Calculated properties

crystal, space group, expt., functional, remark, atomic volume [Å³ per atom]
cubic NaLiO, F4̄3m, -, r2SCAN meta-GGA, -, 11.5
fcc Al, -, volume 16.60 Å³/atom (diffraction), PBE+D3(BJ), -, 15.8
Ba2LaNbO6, C2/m, volume 16.10 Å³/atom (diffraction), GGA-PBE, -, 16.5
zinc-blende BP, F-43m, volume 11.77 Å³/atom (diffraction), DFT-LDA, -, 11.3
BaCa2F6, C2/m, -, GGA-PBE, -, 16.1
alpha-cristobalite GaPO₄, -, volume 13.89 Å³/atom (diffraction), PET-MAD-S 1.6 (machine-learned potential), -, 13.8
monoclinic Sn₂GeN₄, P2₁/m, -, MACE-MPA-0+D3(BJ) (machine-learned potential), -, 15.3
monoclinic GeSi₂N₄, P2₁/m, -, PET-OMAD-S (machine-learned potential), -, 11.1
hexagonal TaNb₂V₃N₆, P6̄, -, GGA-PBEsol, -, 10.3
tetragonal SnS₂, I4̄2d, -, r2SCAN+rVV10, doubtful: it relaxed to a cell whose proportions differ from the given one's by over 8%, 27.0
B3 BeSe, -, -, r2SCAN meta-GGA, -, 17.2
In2Al3P3As2, R3m, -, PET-MAD-S 1.6 (machine-learned potential), -, 23.5